Calculated properties

At the WC level, CsRbLa₂O₄ (space group P6̄m2) (uniaxial strain ε = -1% along [11̄00]) shows a computed E_g^dir of 3.057 eV. At the rSCAN level, LuTaS4 (space group P2/c) shows a computed E_g^dir of 1.378 eV. According to TASK, YInN₂ (space group C2/m) has a computed E_g^dir of 2.333 eV. According to CAM-B3LYP, In₄AsSb₃ (space group I4̄2m) has a computed E_g^dir of 2.102 eV. According to rVV10, CS₁₄ (space group R3̄m) (at 1 GPa) has a computed E_g^dir of 2.204 eV. At the HSE06@PBE level, GaAl₅P₄As₂ (space group Cm) ((001) in-plane biaxial strain of +1%) shows a computed E_g^dir of 2.247 eV. According to r2SCAN+rVV10, Sn₈TeSe₇ (space group Cm) has a computed E_g^dir of 1.129 eV. According to HSE06@PBE, LaHfNO₂ (space group Imma) (at 2.5 GPa) has a computed E_g^dir of 3.519 eV. In the lab, LaHfNO2 (Pnma) at ambient pressure shows a band gap of 3.35 eV. According to evGW0@PBEsol, Be₃ZnS₂Te₂ (space group P3m1) has a computed E_g^dir of 1.952 eV. At the HSE level, Rb2SrSn2S4 (space group C2/m) shows a computed E_g^dir of 1.474 eV. At the r2SCAN0 level, Sr3Lu2O5Te (space group P4/mmm) shows a computed E_g^dir of 4.289 eV. At the mTASK level, monoclinic benzene (C₆H₆) ((001) in-plane biaxial strain of +3%) shows a computed E_g^dir of 5.836 eV. At the r2SCAN+D3(BJ) level, C₆H₆N₂O₂Te (space group P1̄) ((001) in-plane biaxial strain of -1%) shows a computed E_g^dir of 2.392 eV. At the HSE level, AgAsSeS (space group R3m) shows a computed E_g^dir of 1.405 eV. At the r2SCAN+SOC level, SrAg₂SeTe (space group P3m1) ((101̄0) in-plane biaxial strain of +1.5%) shows a computed E_g^dir of 0.575 eV. According to HLE17, RbAlP (space group C2/m) (using the RbInP cell parameters) has a computed E_g^dir of 1.370 eV.